Simulation summary

1. Sn<sub>2</sub>Au<sub>4</sub>K (I-4c2, no. 120): r2SCAN length of lattice vector a 8.966 Å, unit-cell parameter c 8.229 Å [measured: a = 8.847, c = 8.178 Å (diffraction)]
2. clean W(110), ordered monolayer of the thiol C6H6S (R-SH → RS* + ½ H2, R = phenyl): rev-vdW-DF2 (remark: not checked against measurements; a small difference, which magnifies errors) grafting energy per additional molecule between grafting densities of 3.54 and 4.04 nm⁻² (negative = favourable) -1.9 eV, grafting energy per additional molecule between grafting densities of 4.04 and 4.72 nm⁻² (negative = favourable) -2.8 eV
3. elemental rhodium (Rh) (Fm-3m, no. 225), O interstitial, at 1 bar O<sub>2</sub>, assuming no compound formation: RPBE on rescaled r2SCAN geometries (remark: the same calculation in r2SCAN missed its lab check on heats of solution) log10 of the oxygen solubility (atoms per host atom) at 100 °C -24.4, log10 of the oxygen solubility (atoms per host atom) at 400 °C -15.6, log10 of the oxygen solubility (atoms per host atom) at 800 °C -11.5
4. perovskite (SrTiO<sub>3</sub>)_4 cell with Sc occupying 1 and Ta occupying 1 of the Ti positions, lowest-energy config. found, stress = 0, SG P1, pseudocubic a ≤ b ≤ c: LDA (remark: not checked against measurements; functionals disagree on how polar it is; the cell is polar, so this may be a frozen ferroelectric's response; omits the quantum motion that keeps real SrTiO3 non-polar; includes local shifts around the defects) ionic polarization P<sub>ion</sub> (nominal charges) 4.4 μC cm⁻²
5. RhF adsorbed on the Al/Rh termination of RhAl(110): rev-vdW-DF2 net Bader charge of the adsorbate -1.17 e, work-function difference between the surface with and without the adsorbate, one adsorbate per 1.01 nm² 0.83 eV, harmonic ν<sub>max</sub> of the adsorbate 574 1/cm
6. amorphous HfO2 with 6.7 OH per nm², reaction OH* + PhPO3H2 → C6H6O3P* + H2O (PhPO3H2 = phenylphosphonic acid), 1.19 nm² cell: rev-vdW-DF2//r2SCAN+rVV10 (remark: not checked against measurements; one patch of a glass that a learned potential made; other bonds change too) energy of the separated products relative to the separated reactants 0.08 eV, reaction energy for desorption of the gaseous product 1.98 eV
7. gaseous Ir(CO)3(NO), name: tricarbonyl(nitrosyl)iridium: ωB97X-D3(BJ) centre-to-ligand Ir–C distance 1.954 Å, internuclear separation R(Ir–N) 1.779 Å, ∠C–Ir–C 98 degrees, smallest ∠(C–Ir–N) 119 degrees, largest C–Ir–N bond angle 120 degrees
8. Ge-doped tetragonal Hf<sub>0.5</sub>Zr<sub>0.5</sub>O<sub>2</sub> (P42/nmc) with 9.38% of the cation sites substituted, zero pressure, one Zr<sub>15</sub>Hf<sub>14</sub>Ge<sub>3</sub>O<sub>64</sub> SQS: r2SCAN+rVV10 effective coordination number of O 2.9, mean bond length around O 2.077 Å
9. CCO adsorbed on Ru(0001): rev-vdW-DF2 net Bader charge of the adsorbate -0.51 e, work-function difference between the surface with and without the adsorbate, one adsorbate per 1.02 nm² 0.08 eV, harmonic ν<sub>max</sub> of the adsorbate 2081 1/cm
10. substitutional tantalum on the tungsten sublattice of an unsupported 2H-WSe<sub>2</sub> monolayer at 2% tensile biaxial strain: HSE06 preferred charge state when the Fermi level lies at the middle of the band gap -1 e, upper limit of the stable charge-state range 0.00 e, minimum stable defect charge q<sub>min</sub> -1 e
11. alpha-cristobalite SiO<sub>2</sub> (101) surface carrying 4.9 × 10¹⁴ single silanols/cm², band of the Hf-H stretch of HfH bonded to five C, N and O (one mode per cell) at the reacting site after the step O-Hf(C5H5)(NMe2)2* → O-HfH(C5H5)(NMe2)* + MeN=CH2 (earlier: HfCp(NMe2)3 binds at O-H and loses NMe2 as HNMe2), simulation cell of 1.6 nm²: r2SCAN+rVV10 (remark: the product may have lower forms) mean length of the bonds involved in the stretch 1.894 Å, Cartesian spring constant between the bonded atoms along the internuclear axis 8.7 eV/Å²
12. gas-phase reaction BH2N(C(CH3)(NCH(CH3)2))(CH(CH3)2) → BH2N(C(CH3)(NCHCH3))(CH(CH3)2) + CH3: a collision-limit estimate on r2SCAN-D4//PBE0-D3(BJ) with Lindemann falloff (remark: not checked against measurements) log10(k<sub>max</sub> / s⁻¹) at 300 °C in 100 Pa N<sub>2</sub>, with k<sub>max</sub> an upper bound on the rate constant -6.6